First-principles data

Formula & Space group & Case & Functional & Plasma energy of the free electrons [eV] & measured \\
\hline
Cu21OTe16 & Pm & wavelength: 633, thickness: 10 & PBEsol, from the optical spectrum & 2.37 & - \\
In$_2$O$_2$F & Ibca & - & r²SCAN+rVV10, from the optical spectrum & 2.91 & - \\
Ni2Ir2Cu & C2/m & - & r²SCAN+rVV10, from the optical spectrum & 4.34 & - \\
Pt$_3$S$_2$ (platinum sulfide) & R$\bar{3}$m & - & r²SCAN+rVV10, from the optical spectrum & 4.10 & - \\
K$_8$TaMo$_7$O$_{24}$ (potassium tantalum molybdenum oxide) & P4/mmm & - & r²SCAN, from the optical spectrum & 3.92 & - \\
Ac-Os compound Ac$_3$Os & R$\bar{3}$c & wavelength: 633, thickness: 10 & r²SCAN, from the optical spectrum & 2.42 & - \\
Cs$_7$B$_{12}$H$_{12}$ & Pm$\bar{3}$ & wavelength: 555, thickness: 200 & r²SCAN, from the optical spectrum & 1.35 & - \\
Pd-Cu-Zn compound PdCu$_3$Zn$_4$ & I4/mmm & - & r²SCAN, from the optical spectrum & 7.78 & - \\
B1 tantalum carbide & - & wavelength: 633, thickness: 10 & r²SCAN, from the optical spectrum & 8.45 & plasma energy 7.9 eV (fit to optical phase data) \\
SrMg2Cd3 & P6/mmm & - & r²SCAN, from the optical spectrum & 5.75 & - \\
BSb3N & P321 & wavelength: 633, thickness: 10 & r²SCAN, from the optical spectrum & 1.40 & - \\
Pd2Cu5Be5 & P4/mmm & - & r²SCAN, from the optical spectrum & 7.43 & - \\
ScW2C3 & P63/mmc & - & r²SCAN, from the optical spectrum & 4.33 & - \\
Hg$_2$ZrTe$_2$ (mercury zirconium telluride) & R3m & - & r²SCAN+rVV10, from the optical spectrum & 2.06 & - \\
Nd3Th4N7 & R3 & wavelength: 633, thickness: 10 & PBEsol, from the optical spectrum & 4.83 & - \\
K$_2$HfTe$_2$Cl & P$\bar{3}$m1 & wavelength: 555, thickness: 200 & PBEsol, from the optical spectrum & 2.69 & - \\
Ca-Cu-Au compound CaCu$_4$Au & F$\bar{4}$3m & - & r²SCAN, from the optical spectrum & 5.28 & - \\
Ca-Zr-Ir-Zn compound Ca$_7$ZrIrZn & P4/nmm & - & r²SCAN, from the optical spectrum & 2.81 & - \\
V-Co-Ni compound V$_2$CoNi & P4/mmm & wavelength: 1000, thickness: 10 & PBEsol, from the optical spectrum & 6.00 & - \\
Pr$_2$ZnGe$_4$ (praseodymium zinc germanide) & Pnma & - & r²SCAN, from the optical spectrum & 2.79 & - \\
Cu-Al compound CuAl$_5$ & Cmcm & - & r²SCAN, from the optical spectrum & 7.99 & - \\
Pd-Pt-Zn compound Pd$_3$PtZn$_4$ & I4/mmm & - & r²SCAN, from the optical spectrum & 7.15 & - \\
Cu7Ag & Pmmm & - & r²SCAN, from the optical spectrum & 8.58 & - \\
In$_3$O$_2$ (indium oxide) & P$\bar{3}$m1 & wavelength: 633, thickness: 10 & PBEsol, from the optical spectrum & 6.30 & - \\